[MACE-MPA-0 (machine-learned potential)] Nb5Hf2 (R-3m): V/N = 19.3 Å^3/atom
[HSE06] CdNa2GeTe2Se2 (C2): V/N = 28.9 Å^3/atom
[LDA] TiVSi (P4/nmm): V/N = 13.7 Å^3/atom
[PET-OMAD-S (machine-learned potential)] Hf3Sc2N4 (P-3m1): V/N = 12.5 Å^3/atom
[PBEsol] SnCoGe (F-43m): V/N = 16.9 Å^3/atom
[PBEsol] ZnMg3Cd2S6 (P1): V/N = 22.6 Å^3/atom
[PBEsol] PbCoFe2 (F-43m): V/N = 13.5 Å^3/atom
[LDA] KBC (P-6m2): V/N = 10.9 Å^3/atom
[HSE06] PtNiCoSc3 (I4/mmm) (remark: doubtful): V/N = 16.8 Å^3/atom
[PBEsol] InAg3Sb2 (I4/mmm): V/N = 23.0 Å^3/atom
[PBEsol] GaTi3C2 MAX phase: V/N = 12.2 Å^3/atom
[PBEsol] Sc2InYN4 (P2/m): V/N = 12.3 Å^3/atom
[PBEsol] InNaSe2 (P-3m1), -3% biaxial strain in the (0001) plane: V/N = 22.9 Å^3/atom [expt.: unstrained InNaSe2 (R-3m): volume 23.79 Å³/atom (diffraction)]
[HSE06] HfAu4Ga (Cmmm): V/N = 17.7 Å^3/atom
[PET-OMat-S (machine-learned potential)] InGaAl2Sb4 (Amm2): V/N = 31.7 Å^3/atom
[r2SCAN+D3(BJ)-ATM] MoZr5 (C2/m): V/N = 21.6 Å^3/atom
[PBEsol] PtB (P63/mmc): V/N = 10.8 Å^3/atom [expt.: volume 9.91 Å³/atom (diffraction)]
[PBEsol] Sn5In3Ag2Au2 (Fmm2): V/N = 24.2 Å^3/atom
[HSE06] ZnLaSi (P-6m2): V/N = 22.7 Å^3/atom
[PBEsol] Na8SF6 (R-3): V/N = 15.8 Å^3/atom
[PBEsol] InGa3As4 (Pm): V/N = 24.0 Å^3/atom
[r2SCAN+rVV10] Ag5Pt2 (C2/m): V/N = 16.3 Å^3/atom
[PBE0-1/3] ordered ZnS0.5Te0.5 (P3m1), +3% uniaxial strain along [11-20]: V/N = 24.5 Å^3/atom
[r2SCAN+D3(BJ)] PS (C2/c), at 4 GPa: V/N = 19.4 Å^3/atom [expt.: PS (C2/c) at ambient pressure: volume 23.57 Å³/atom (diffraction)]
[SCAN+rVV10] rhombohedral Al4C3 (R-3m), -0.75% biaxial strain in the (11-20) plane: V/N = 11.2 Å^3/atom [expt.: unstrained Al4C3 (R-3m): volume 11.42 Å³/atom (diffraction)]
[HSE06+D3(BJ)] InS (C2/m): V/N = 25.4 Å^3/atom [expt.: InS (Pnnm): volume 23.29 Å³/atom (diffraction)]
[MACE-MPA-0 (machine-learned potential)] Zn3BeTe4 (I-42m): V/N = 28.0 Å^3/atom
[r2SCAN+D3(BJ)-ATM] Al4CO4 (Cmc21), +2% uniaxial strain along [010]: V/N = 12.4 Å^3/atom [expt.: unstrained Al4CO4 (Cmc21): volume 12.46 Å³/atom (diffraction)]
[TM] VKTe3 (C2221) (remark: doubtful: the cell isn't fully relaxed): V/N = 29.8 Å^3/atom
[r2SCAN] In2LuTe2S2 (Cm): V/N = 28.0 Å^3/atom
[BEEF-vdW] KTlS3 (Cmc21): V/N = 29.2 Å^3/atom
[PET-OMat-S+D3(BJ) (machine-learned potential)] chalcostibite CuSbS2, -1.2% biaxial strain in the (100) plane: V/N = 19.7 Å^3/atom [expt.: unstrained CuSbS2 (Pnma): volume 20.70 Å³/atom (diffraction)]